Simulation summary

AuSe (Fm-3m, #225) by PBE+D4 => atomic volume 20.0 Å³/atom; vs expt.: AuSe (C2/m): volume 23.11 Å³/atom (diffraction)
ordered ZnTe<sub>0.25</sub>S<sub>0.25</sub>Se<sub>0.5</sub> (P3m1, #156), +2% (0001) biaxial strain by DFT (LDA) => atomic volume 22.6 Å³/atom
K<sub>3</sub>W<sub>4</sub>O<sub>12</sub> (Im-3m, #229) by DFT (r2SCAN) => atomic volume 12.4 Å³/atom
Ag<sub>2</sub>PdSn (Pm, #6) by DFT (r2SCAN) => atomic volume 17.8 Å³/atom
Cd2Zn3O5 (Imm2) by SevenNet-l3i5 (machine-learned potential) => atomic volume 14.1 Å³/atom
A15 Ti<sub>3</sub>Ir, -3% (111) biaxial strain by LAK => atomic volume 15.8 Å³/atom; vs expt.: unstrained Ti3Ir (Pm-3n): volume 15.71 Å³/atom (diffraction)
cubic perovskite SrTiO<sub>3</sub> by DFT (PBE) => atomic volume 12.2 Å³/atom; vs expt.: volume 11.85 Å³/atom (diffraction)
MgCdHgSe<sub>3</sub> (P3m1, #156), +1.6% (11-20) biaxial strain by DFT (PBEsol) => atomic volume 28.2 Å³/atom
ordered PbS<sub>0.5</sub>Se<sub>0.5</sub> (Pmm2, #25), uniaxial strain ∥ [010]: +0.5% by DFT (PBE) => atomic volume 28.9 Å³/atom
RuNiAl<sub>4</sub> (R-3m, #166), +2% (10-10) biaxial strain by DFT (PBEsol) => atomic volume 16.0 Å³/atom
Li<sub>2</sub>FeCoP<sub>2</sub> (P-4m2, #115) by PET-OMat-S (machine-learned potential) => atomic volume 13.2 Å³/atom
AlB<sub>3</sub>N<sub>3</sub>As (P3m1, #156), 2 GPa by PBE+D3(BJ) => atomic volume 10.5 Å³/atom